DFT results

Formula; Symmetry; System; Functional; Remark; Result; experimental value
A15 IrV3; Pm-3n, no. 223; -; r²SCAN; doubtful; mean density of states in a window of roughly ±0.2 eV centred on E_F 0.597 states/eV per atom; -
TaO2; I41/a, no. 88; -; HSE; without LO-TO splitting; ω_max(Γ) 838 cm^-1; -
Zn2Co3Nb2; R-3m, no. 166; spins ferromagnetic; HISS; -; "mean density of states in a window of roughly ±0.4 eV centred on E_F 0.353 states/eV per atom; spin polarisation of the electronic states near the Fermi level 10.20 %; largest local magnetic moment (spin contribution) 1.829 μB"; -
In2CdCu2Se5; Cm, no. 8; -; SevenNet-l3i5 (machine-learned potential); -; "isotropic shear modulus μ (Hill approximation) 17.73 GPa; Young's modulus (Voigt–Reuss–Hill average) 47.79 GPa; ν_VRH 0.348; isotropic aggregate V_P 3.730 km s⁻¹; transverse sound velocity v_t of the polycrystalline aggregate 1.802 km s⁻¹; Debye characteristic temperature from elastic data 202.8 K"; -
CdAgCsSe2; I-4m2, no. 119; -; WC; -; "E_onset (α = 10 μm⁻¹) 2.516 eV; reflectance (589 nm) 23.85 %; optical constant n at 589 nm 2.825; extinction coefficient k at 589 nm 0.457; optical constant n at 193 nm 1.577; extinction coefficient k at 193 nm 2.061"; -
Ir2ZrSi; Cmcm, no. 63; -; PET-OMat-S (machine-learned potential); without LO-TO splitting; ω_max(Γ) 389 cm^-1; -
Pt3SSe5; Cm, no. 8; -; r2SCAN+rVV10; -; "lattice parameter a 12.38 angstrom; lattice parameter b 3.700 angstrom; unit-cell parameter c 8.333 angstrom; mass per unit volume 8.905 g/cc; ⟨d_NN⟩ 2.475 angstrom; β (conventional cell) 98.66 degrees"; -
ordered TiSTe0.5Se0.5; Pmc21, no. 26; -; rev-vdW-DF2; -; theoretical E_g 0.0 eV; -
AuCu3-type UPb3; Pm-3m; -; GGA-PBEsol; not the ground state; atomic volume 27 Å³/atom; volume 27.49 Å³/atom (diffraction)
Sc2HfAs3; I4/mmm; -; GGA-PBEsol; -; formation energy from the elements -1.3 eV/atom; -
AuCsSe2; P4/mbm, no. 127; at 2 GPa; MACE-MPA-0+D3(BJ) (machine-learned potential); -; atomic volume 30 Å³/atom; -
Ga4AlInN6; R3; -1% biaxial strain in the (11-20) plane; HSE; -; "theoretical lowest direct bandgap 3.089 eV; strain energy 2.907 meV/atom; average in-plane stress (σ_xx + σ_yy)/2 (tensile > 0) -3.797 GPa"; -